Computed values

| compound | space group | case | expt. | theory | remark | volume [Å³ per atom] |
|---|---|---|---|---|---|---|
| CuPt-ordered InAs0.5Sb0.5 | #160 | - | - | SevenNet-l3i5 (machine-learned potential) | - | 33.1 |
| Pd3P | #62 | [010] axis strained uniaxially by +0.8% | unstrained Pd3P (Pnma): volume = 14.35 Å³/atom (diffraction) | r2SCAN meta-GGA | - | 14.7 |
| RuNi | #166 | +1.5% isotropic strain within the (0001) plane | - | PET-MAD-S 1.6 (machine-learned potential) | - | 12.4 |
| Ca3GeS | #74 | - | - | r2SCAN meta-GGA | - | 28.4 |
| rock-salt ErSb | Fm-3m | - | volume = 28.46 Å³/atom (diffraction) | DFT (PBE) | - | 30.4 |
| In4S3Se3 | P2/m | - | - | r2SCAN+rVV10 | - | 24.3 |
| WRuO4 | #65 | +1.2% isotropic strain within the (001) plane | - | PET-MAD-S 1.6 (machine-learned potential) | - | 11.0 |
| Hf2ZrTiO8 | Cmm2 | -2% uniaxial strain along [100] | - | PET-MAD-S 1.6 (machine-learned potential) | - | 11.9 |
| AlIn3SbP3 | #160 | - | - | PBE+D3 | - | 26.8 |
| δ-titanium dihydride | - | - | volume = 7.25 Å³/atom (diffraction) | r2SCAN meta-GGA | - | 7.1 |
| ordered Si0.5Ge0.5 | #44 | - | - | DFT (PBEsol) | - | 21.3 |
| germanium monotelluride (GeTe) | #62 | - | GeTe (Fm-3m): volume = 27.27 Å³/atom (diffraction) | DFT-LDA | doubtful | 24.9 |
| NaLi5P2 | P3m1 | +1% biaxial strain in the (0001) plane | - | DFT (PBEsol) | - | 16.1 |
| NbPtSe4 | #10 | at p = 1 GPa | - | optB88-vdW | - | 22.8 |
| SnZnSe2 | #166 | - | - | DFT (PBE) | - | 23.4 |
| cubic ZrO2 | Fm-3m | at 3 GPa | ZrO2 (Fm-3m) at ambient pressure: volume = 10.99 Å³/atom (diffraction) | DFT (PBEsol) | - | 10.7 |
| Cd4MnSe5 | R3m | at 2 GPa | - | DFT (PBEsol) | - | 26.5 |
| AlBiO3 | #148 | +2.4% isotropic strain within the (0001) plane | - | PBEsol+D3 | doubtful: it relaxed to a cell whose proportions differ from the given one's by over 8% | 12.9 |
| CdGa2Pb2 | #65 | - | - | PBE+D3(BJ) | - | 25.6 |
| FePb2TaSe6 | #225 | - | - | DFT (PBE) | - | 25.3 |
| GaInBN3 | #156 | - | - | DFT-LDA | - | 10.5 |
| ordered Sn0.5Ge0.25Si0.25 | #160 | at p = 0.5 GPa | - | PET-OMAD-S (machine-learned potential) | - | 27.4 |
| Mn2Cu3 | C2/m | +3% biaxial strain in the (001) plane | - | DFT (PBEsol) | - | 12.2 |
| Ga3PAs2 | #156 | [1-100] axis strained uniaxially by -3% | - | DFT (PBEsol) | - | 21.4 |